In experiments on CdAu (Pm-3m), the volume is 18.30 Å³/atom (diffraction). Within LDA, rhombohedral CdAu in #166 is found to have a cell volume per atom of 18 A^3/atom.
hexagonal Al2NiAgTi2 in #187 was studied in r2SCAN, where its cell volume per atom equals 15 A^3/atom.
tetragonal Mg2Rb2H4ClF in #139 was studied in r2SCAN, where its cell volume per atom equals 16 A^3/atom.
Experiment gives Rh3Ti (Pm-3m) a volume of 13.96 Å³/atom (diffraction). Within r2SCAN, rhombohedral Rh3Ti in #166 is found to have a cell volume per atom of 14 A^3/atom.
orthorhombic Ga3CdRh2 in #69 was studied in PET-MAD-S 1.6 (machine-learned potential), where its cell volume per atom equals 18 A^3/atom.
trigonal MgRaAsH in #156 was studied in PBEsol, where its cell volume per atom equals 23 A^3/atom.
monoclinic TeSe2 in #5 was studied in optB88-vdW, where its cell volume per atom equals 29 A^3/atom.
orthorhombic ZnCu2Y2 in #71 was studied in r2SCAN, where its cell volume per atom equals 20 A^3/atom.
Within HSE12s, hexagonal RuMoGe in #187 is found to have a cell volume per atom of 14 A^3/atom.
Within LDA, Al2Te5 in Cmc21 is found to have a cell volume per atom of 31 A^3/atom.
orthorhombic Au2EuSrP2 in #44 was studied in PBEsol, where its cell volume per atom equals 22 A^3/atom.
cubic Ni2As in #225 was studied in r2SCAN, where its cell volume per atom equals 13 A^3/atom.
Ti2W2CN in Imm2 was studied in r²SCAN+SOC, where its cell volume per atom equals 12 A^3/atom.
Within PBEsol+SOC, Ca2GeTe2F2 in P-4m2 is found to have a cell volume per atom of 23 A^3/atom.
monoclinic PtHf2Se4Te2 in #8 was studied in PET-MAD-S 1.6+D3(BJ) (machine-learned potential), where its cell volume per atom equals 25 A^3/atom.
Within PBEsol, tetragonal Al2IrMo5 in #115 is found to have a cell volume per atom of 15 A^3/atom.
Within HSE06, monoclinic Al3In3P5Sb in #8 is found to have a cell volume per atom of 24 A^3/atom.
Within r2SCAN, orthorhombic Ga2CuCaSi in #44 is found to have a cell volume per atom of 18 A^3/atom.
tetragonal In2ZnTi3 in #123 was studied in r2SCAN, where its cell volume per atom equals 18 A^3/atom.
NaLiCuPS4 in I-4 was studied in CHGNet 0.3.0 (machine-learned potential), where its cell volume per atom equals 20 A^3/atom.
Within r2SCAN, rhombohedral Pt2Mo3Nb3 in #155 is found to have a cell volume per atom of 16 A^3/atom.
Within SOGGA, triclinic Sc2TeSe3 in #1 is found to have a cell volume per atom of 24 A^3/atom.
trigonal Pt3HfS8 in #164 ((0001) biaxial strain, ε = +1.5%) was studied in r²SCAN+D3(BJ), where its cell volume per atom equals 20 A^3/atom.
ScZnAg2 in P4mm was studied in vdW-DF2, where its cell volume per atom equals 20 A^3/atom.
Within PET-OMAD-S+D3(BJ) (machine-learned potential), rhombohedral SnZrHfS6 in #146 is found to have a cell volume per atom of 21 A^3/atom.
Within PBEsol, tetragonal IrSr2H5 in #107 is found to have a cell volume per atom of 13 A^3/atom.
Within HSE06, rhombohedral HgCd2O3 in #166 is found to have a cell volume per atom of 15 A^3/atom.
tetragonal Ga3BP4 in #115 was studied in PBEsol, where its cell volume per atom equals 18 A^3/atom.
InAsO4 in I41/amd was studied in PBEsol, where its cell volume per atom equals 12 A^3/atom.
La2InSn in P4/mmm was studied in SCAN, where its cell volume per atom equals 30 A^3/atom.
Within CAM-B3LYP, AgHg2ScSe4 in I-42m is found to have a cell volume per atom of 29 A^3/atom.
cubic In3CoBa in #221 was studied in AM05, where its cell volume per atom equals 25 A^3/atom.